{"formula": "BN", "sg": "P-6m2, No. 187", "case": "ε_[1-100] = -1.5%, uniaxial", "xc": "r2SCANh", "computed VBM–CBM gap [eV]": 5.6, "observed": "unstrained BN (P-6m2): optical gap 6.04 eV (deep-UV cryogenic micro-photoluminescence of the exciton)"}
{"formula": "ZnHg5Te6", "sg": "I222, No. 23", "xc": "rVV10", "computed VBM–CBM gap [eV]": 0.0}
{"formula": "Ta2IrPtCu2Al2", "sg": "P-4m2, No. 115", "case": "lattice fixed to that of Zr2IrPtCu2Al2", "xc": "HISS", "computed VBM–CBM gap [eV]": 0.0}
{"formula": "ScCu2InO4", "sg": "P-3m1, No. 164", "xc": "r2SCAN+D3(BJ)-ATM", "computed VBM–CBM gap [eV]": 1.1}
{"formula": "La3Tl2Ga", "sg": "P-3m1", "xc": "HSE03", "computed VBM–CBM gap [eV]": 0.0}
{"formula": "Rb2AuBi", "sg": "Cmcm, No. 63", "case": "lattice fixed to that of Rb2AgBi", "xc": "DD-PBE0", "computed VBM–CBM gap [eV]": 1.3}
{"formula": "Ta2CTe2", "sg": "R-3m, No. 166", "case": "lattice fixed to that of Ta2CSe2", "xc": "HSE03", "computed VBM–CBM gap [eV]": 0.0}
{"formula": "CV2", "sg": "P-3m1", "case": "+3.6% shear strain between [0001] and [1-100]", "xc": "HSE", "computed VBM–CBM gap [eV]": 0.0, "observed": "unstrained VC0.5 (alloy, orthorhombic, Pbcn): band gap 0 eV (a metal, no gap)"}
{"formula": "ordered ZnSe0.5S0.5", "sg": "R3m, No. 160", "xc": "GGA-PBEsol", "computed VBM–CBM gap [eV]": 0.0}
{"formula": "HfSnO4", "sg": "I-4m2, No. 119", "xc": "HSE", "computed VBM–CBM gap [eV]": 4.9}
{"formula": "HfZrAsN", "sg": "R3m, No. 160", "xc": "N12", "computed VBM–CBM gap [eV]": 0.0}
{"formula": "ordered Rb0.75K0.25H", "sg": "Pm-3m, No. 221", "xc": "MS1", "computed VBM–CBM gap [eV]": 3.3}